Simulation summary

At the PBE+U level, CoNa2CsF5 (P4/mbm) shows an average volume per atom of 16.5 Å³ per atom.

According to revPBE+D3(BJ), SiO2 (C2/c) (uniaxial strain ∥ [001]: -3%) (remark: doubtful) has a harmonic mean of the directional hole effective masses of 2.232 m_e.

According to rigid-ion Morse (force field), cubic ZrSrO3 (3 GPa) has an average volume per atom of 14.2 Å³ per atom. Experimentally, ZrSrO3 (Pnma) at ambient pressure has a volume of 13.79 Å³/atom (diffraction).

According to PET-OMat-S (machine-learned potential), In2B3As2Sb3 (Cm) has an incompressibility of 52 GPa.